Calculated properties

Task: estimate the DFT-r2SCAN result for W substituting for Bi in Sc5Bi3S (space group P63/mcm) (16.7% W).
Answer: a 8.557 Å, lattice parameter c 6.293 Å, mean dopant-site bond length (CN = 13) 3.194 Å and relative variation of the volume per atom -0.970 %

Q: What does DFT-r2SCAN give for Si replacing Ga in As5B4Ga (space group Cm, #8) (1-in-5 replacement)?
A: The a is 6.052 Å, the cell parameter along the b axis is 17.64 Å, the lattice parameter c is 3.477 Å, the mean dopant-site bond length (CN = 4) is 2.333 Å and the relative variation of the volume per atom is -0.436 %.

Q: What does r2SCAN+rVV10 give for Mo2Se8VW (space group P3m1, #156)?
A: The a is 3.310 Å and the lattice parameter c is 26.09 Å.

Task: estimate the DFT-r2SCAN result for Bi substituting for Sb in Sc3Hf2Sb3 (space group P63/mcm) (1 in 12).
Answer: a 8.483 Å, lattice parameter c 5.798 Å, mean dopant-site bond length (CN = 11) 3.124 Å and relative variation of the volume per atom 0.522 %

Task: estimate the DFT-r2SCAN result for Au7Ge2In (space group I4/mmm, #139).
Answer: a 4.357 Å and lattice parameter c 20.02 Å

Task: estimate the DFT-r2SCAN result for Mn2CuGe (space group P4/mmm).
Answer: a 3.780 Å and lattice parameter c 3.691 Å

Task: estimate the DFT-r2SCAN result for Ta replacing Al in D0c AlPt3 (1-in-8 replacement).
Answer: a 5.508 Å, lattice parameter c 7.832 Å, mean dopant-site bond length (CN = 12) 2.762 Å and relative variation of the volume per atom 0.659 %

Task: estimate the DFT-r2SCAN result for Al8CuPt2Ru (space group P422, #89).
Answer: a 5.945 Å and lattice parameter c 5.348 Å

Task: estimate the DFT-r2SCAN result for SnTi2 (space group Cmcm, #63).
Answer: a 3.604 Å, cell parameter along the b axis 13.80 Å, lattice parameter c 4.416 Å, mass per unit volume 6.486 g/cm³, mean nearest-neighbour (NN) spacing 2.865 Å and shortest interatomic distance 2.863 Å

Q: What does DFT-r2SCAN give for Hf replacing Fe in FeGa3 (space group P4_2/mnm, #136) (1-in-8 replacement)?
A: The a is 6.257 Å, the lattice parameter c is 6.703 Å, the mean dopant-site bond length (CN = 9) is 2.600 Å and the relative variation of the volume per atom is 5.583 %.

Q: What does r2SCAN+D3(BJ) give for Hf5SSe9 (space group Cm)?
A: The a is 32.30 Å, the cell parameter along the b axis is 3.734 Å, the lattice parameter c is 6.179 Å, the mass per unit volume is 7.290 g/cm³, the mean nearest-neighbour (NN) spacing is 2.633 Å and the conventional-cell β is 90.08 deg.

Task: estimate the DFT-r2SCAN result for Al replacing Zn (site 4 of 4) in STe3Zn4 (space group Cm, #8) (6.25% Al doping).
Answer: a 13.89 Å, cell parameter along the b axis 4.226 Å, lattice parameter c 7.313 Å, mean dopant-site bond length (CN = 4) 2.571 Å and relative variation of the volume per atom 1.109 %

Task: estimate the DFT-r2SCAN result for Al2In4NP5 (space group Pm, #6).
Answer: a 6.865 Å, cell parameter along the b axis 3.967 Å and lattice parameter c 9.718 Å

Task: estimate the r2SCAN+D3(BJ) result for Br replacing S (site 3 of 4) in S8Se2Sn5 (space group P-3m1, #164) (1-in-24 replacement).
Answer: a 3.706 Å, lattice parameter c 30.23 Å, mean dopant-site bond length (CN = 3) 2.873 Å and relative variation of the volume per atom 1.360 %

Experiment gives BaC2F2O6Pb2 (R-3m) a = 5.186, c = 23.488 Å (293 K, diffraction).
Task: estimate the r2SCAN+rVV10 result for BaC2F2O6Pb2 (space group R-3m, #166).
Answer: a 5.149 Å, lattice parameter c 23.16 Å, mass per unit volume 6.649 g/cm³, mean nearest-neighbour (NN) spacing 1.690 Å and average interlayer spacing 7.719 Å

Q: What does DFT-r2SCAN give for Ni replacing Al in AlGa6La (space group P4/mmm, #123) (1-in-4 replacement)?
A: The a is 4.569 Å, the lattice parameter c is 7.472 Å, the mean dopant-site bond length (CN = 8) is 2.474 Å and the relative variation of the volume per atom is -2.344 %.

Task: estimate the DFT-r2SCAN result for Ir3Pt (space group P4/mmm, #123).
Answer: a 2.730 Å and lattice parameter c 7.769 Å

Task: estimate the DFT-r2SCAN result for Sr substituting for Rb (site 1 of 3) in Rb3KAu2Sb2 (space group Pm) (1 in 12).
Answer: a 6.680 Å, cell parameter along the b axis 6.780 Å, lattice parameter c 6.702 Å, mean dopant-site bond length (CN = 15) 3.963 Å and relative variation of the volume per atom -2.230 %

Task: estimate the DFT-PBEsol result for Pb replacing Sn (site 2 of 8) in CSi7Sn8 (space group Cm, #8) (1-in-24 replacement).
Answer: a 7.197 Å, cell parameter along the b axis 4.160 Å, lattice parameter c 27.50 Å, mean dopant-site bond length (CN = 4) 2.630 Å and relative variation of the volume per atom 0.382 %

Q: What does DFT-r2SCAN give for La2PdNi4Sb3 (space group P-4m2)?
A: The a is 4.371 Å and the lattice parameter c is 10.16 Å.

Q: What does DFT-r2SCAN give for Ca3La5Se8 (space group R-3m, #166)?
A: The a is 8.521 Å and the lattice parameter c is 21.06 Å.

Q: What does DFT-r2SCAN give for CuGaIrZn (space group I-4m2, #119)?
A: The a is 3.821 Å, the lattice parameter c is 7.278 Å, the mass per unit volume is 12.21 g/cm³, the mean nearest-neighbour (NN) spacing is 2.638 Å and the shortest interatomic distance is 2.638 Å.

Task: estimate the DFT-r2SCAN result for Sb replacing Hg (site 1 of 3) in Hg3S2Se (space group Cc, #9) (1-in-18 replacement).
Answer: a 7.333 Å, cell parameter along the b axis 12.83 Å, lattice parameter c 7.478 Å, mean dopant-site bond length (CN = 4) 2.678 Å and relative variation of the volume per atom 1.300 %

Task: estimate the DFT-r2SCAN result for a substitutional Zn impurity in Rh (1-in-27 replacement).
Answer: a 3.804 Å, mean dopant-site bond length (CN = 12) 2.687 Å and relative variation of the volume per atom -0.022 %

Q: What does DFT-r2SCAN give for Re replacing Ag in delafossite AgInO2 (1-in-7 replacement)?
A: The a is 3.285 Å, the lattice parameter c is 19.03 Å, the mean dopant-site bond length (CN = 2) is 2.014 Å and the relative variation of the volume per atom is 0.434 %.

Task: estimate the DFT-HSE06 result for Ba substituting for Ra in Ra2LuSbO6 (space group Fm-3m) (7.14% Ba).
Answer: a 8.438 Å, mean dopant-site bond length (CN = 12) 2.967 Å and relative variation of the volume per atom -0.217 %

Q: What does DFT-r2SCAN give for Cd5HgS6 (space group P2, #3)?
A: The a is 5.897 Å, the cell parameter along the b axis is 5.897 Å and the lattice parameter c is 9.318 Å.

Q: What does DFT-r2SCAN give for Sb replacing Te (site 2 of 5) in Hg5MgSeTe5 (space group P1, #1) (1-in-15 replacement)?
A: The a is 4.584 Å, the cell parameter along the b axis is 9.177 Å, the lattice parameter c is 10.22 Å, the mean dopant-site bond length (CN = 4) is 2.725 Å and the relative variation of the volume per atom is -0.333 %.

Task: estimate the DFT-r2SCAN result for CdMg2O3 (space group Cc, #9).
Answer: a 5.772 Å, cell parameter along the b axis 10.07 Å and lattice parameter c 5.730 Å

Task: estimate the DFT-r2SCAN result for Te substituting for P (next to 2 P and 2 W) in WP4 (space group C2/c) (1 in 24).
Answer: a 5.365 Å, cell parameter along the b axis 11.20 Å, lattice parameter c 6.027 Å, mean dopant-site bond length (CN = 4) 2.564 Å and relative variation of the volume per atom 3.398 %

Task: estimate the DFT-r2SCAN result for Ag replacing Ta in IrSiTa (space group Pnma, #62) (6.25% Ag doping).
Answer: a 6.399 Å, cell parameter along the b axis 3.797 Å, lattice parameter c 7.269 Å, mean dopant-site bond length (CN = 15) 2.968 Å and relative variation of the volume per atom 0.324 %

Task: estimate the DFT-r2SCAN result for Ti replacing Mo in MoP2 (space group Cmc2_1, #36) (1-in-12 replacement).
Answer: a 3.180 Å, cell parameter along the b axis 11.20 Å, lattice parameter c 4.997 Å, mean dopant-site bond length (CN = 7) 2.516 Å and relative variation of the volume per atom 0.481 %